{"formula": "GeS₂", "sg": "I4̄2d", "xc": "PBEsol", "volume per atom [A^3/atom]": 23.3, "measured": "volume = 22.88 Å³/atom (diffraction)"}
{"formula": "PtAg3", "sg": "Pm-3m", "xc": "HSE06", "volume per atom [A^3/atom]": 16.9}
{"formula": "HInS", "sg": "Pm", "xc": "PET-OMAD-S+D3(BJ) (machine-learned potential)", "remark": "doubtful: it relaxed to a cell whose proportions differ from the given one's by over 8%", "volume per atom [A^3/atom]": 20.0}
{"formula": "Li2LaYCu4P4", "sg": "P-3m1", "case": "2 + 2 superlattice", "xc": "PBEsol", "volume per atom [A^3/atom]": 15.0}